Within PET-OMAD-S (machine-learned potential), trigonal SnSi4C5 in P3m1 (remark: without LO-TO splitting) is found to have a highest zone-center phonon of 898 cm-1. Within MACE-MPA-0 (machine-learned potential), rhombohedral Sn3GeO8 in R-3 (remark: without LO-TO splitting) is found to have a highest zone-center phonon of 637 cm-1. tetragonal ZrHfN2 in P4/mmm (at the lattice parameters of ZrTiN2) was studied in MACE-MPA-0 (machine-learned potential) (remark: without LO-TO splitting), where its highest zone-center phonon equals 549 cm-1. trigonal MoNb2CN2 in P3m1 was studied in PET-OMAD-S (machine-learned potential) (remark: without LO-TO splitting), where its highest zone-center phonon equals 662 cm-1. Within PET-OMat-S (machine-learned potential), monoclinic NiTi2S2Se2 in Cm (remark: without LO-TO splitting) is found to have a highest zone-center phonon of 348 cm-1. wurtzite InN in P63mc (+3% uniaxial strain along [0001]) was studied in PBEsol+D3(BJ) (remark: without LO-TO splitting), where its highest zone-center phonon equals 571 cm-1. When InN (F-43m) is measured, the highest zone-centre phonon is 457 cm⁻¹ (film, Raman scattering). Within GGA-PBEsol, tetragonal K2Na2OI2 in I4/mmm (remark: without LO-TO splitting) is found to have a highest zone-center phonon of 384 cm-1. Within GGA-PBE, trigonal CdMnTe2 in P3m1 (remark: not the ground state; without LO-TO splitting) is found to have a highest zone-center phonon of 178 cm-1. orthorhombic SnSiO4 in Cmmm (under biaxial strain of +2% in the (001) plane) was studied in PBE+D3 (remark: without LO-TO splitting), where its highest zone-center phonon equals 764 cm-1. rock-salt TiN in Fm-3m (+1.5% biaxial strain in the (001) plane, other dimensions held) was studied in AM05 (remark: without LO-TO splitting), where its highest zone-center phonon equals 531 cm-1. Within AM05, rock-salt NaBr in Fm-3m (-3.6% biaxial strain in the (001) plane, other dimensions held) (remark: without LO-TO splitting) is found to have a highest zone-center phonon of 165 cm-1. Experiment gives NaBr (Fm-3m) a highest zone-centre phonon of 135 cm⁻¹ (film, far-infrared transmission). Within GGA-PBEsol, tetragonal Ga2S2Te in I4_1md (external pressure of 1 GPa) (remark: without LO-TO splitting) is found to have a highest zone-center phonon of 396 cm-1. Within GGA-PBEsol, tetragonal lithium indium oxide in P4_12_12 (remark: without LO-TO splitting) is found to have a highest zone-center phonon of 622 cm-1. W2MoO9 in P4/mmm was studied in PET-OMat-S (machine-learned potential) (remark: without LO-TO splitting), where its highest zone-center phonon equals 945 cm-1. monoclinic Co2WCrO8 in P2 was studied in SevenNet-l3i5 (machine-learned potential) (remark: without LO-TO splitting), where its highest zone-center phonon equals 840 cm-1. NiAs-type SnCu in P6_3/mmc (+1% uniaxial strain parallel to [0001]) was studied in PET-MAD-S 1.6 (machine-learned potential) (remark: without LO-TO splitting), where its highest zone-center phonon equals 213 cm-1.